Computed values

Compound, Symmetry, System, Method, Remark, Result, experiment
(001)-oriented rock-salt lead monoselenide surface, Fm-3m, 12.2 Å film, PET-OMat-S (machine-learned potential), -, surface energy 0.13 J/m², -
AlF3, Cmcm, "Sn substituting for Al (site 1 of 2), 1 in 6", DFT-PBE, -, lattice constant a 7.174 Å; lattice constant b 12.48 Å; lattice constant c 7.436 Å; mean distance from the doped site to its 6 nearest neighbours 2.140 Å; change in volume per atom 6.186 %, -
SnSiO4, Cmmm, "neutral Sn vacancy, under +1.5% of biaxial strain in the (001) plane ({001} on the underlying tetragonal axes), 24-atom cell", DFT-PBEsol, "doubtful: the moment doesn't fit the electron count, so bands are partly filled on this k-mesh", net spin moment of the cell 1.509 μB; largest spin moment on one atom 0.196 μB, -
(010)-oriented Cd2ZnTe3 surface, Imm2, 20.2 Å film, PET-MAD-S 1.6+D3(BJ) (machine-learned potential), -, surface energy 0.41 J/m², -
Mg4ZnO5, C2/m, "Li-on-Mg substitution (site 1 of 2), 12.5% Li", DFT-PBEsol, -, lattice constant a 9.882 Å; lattice constant b 2.972 Å; lattice constant c 7.291 Å; mean distance from the doped site to its 6 nearest neighbours 2.151 Å; change in volume per atom -1.027 %, -
beta-gallium monoselenide, P6_3/mmc, "sheet, 1 layer", HSE06@PBE, -, ionization potential 6.33 eV, GaSe (P-6m2): ionisation energy = 5.4 eV (ultraviolet photoemission in ultrahigh vacuum)
TaMoN2, Pmm2, -, DFT-r2SCAN, -, energy of formation -0.90 eV per atom, -
TaPtSe4, P-3m1, "In-on-Pt substitution, 1 in 4", rev-vdW-DF2, -, substitution energy 0.52 eV, -
InAlSb2, P-4m2, "Ge-on-Sb substitution, 1 in 16", PET-MAD-S 1.6 (machine-learned potential), -, substitution energy 0.71 eV, -
Ga2AlAsSb2, P3m1, "neutral Sb vacancy (next to 3 Al and 1 Ga), 24-atom cell, from the pure elements", DFT-PBEsol, -, defect formation energy 2.90 eV, -
SnGeSe4, C2/m, "sheet, 2 layers", PBE+D3(BJ), -, ionization potential 5.71 eV, -
TiPtSi2, Pmn2_1, -, SevenNet-l3i5 (machine-learned potential), -, lowest optical phonon at the zone centre (negative if imaginary) 40.45 cm⁻¹, -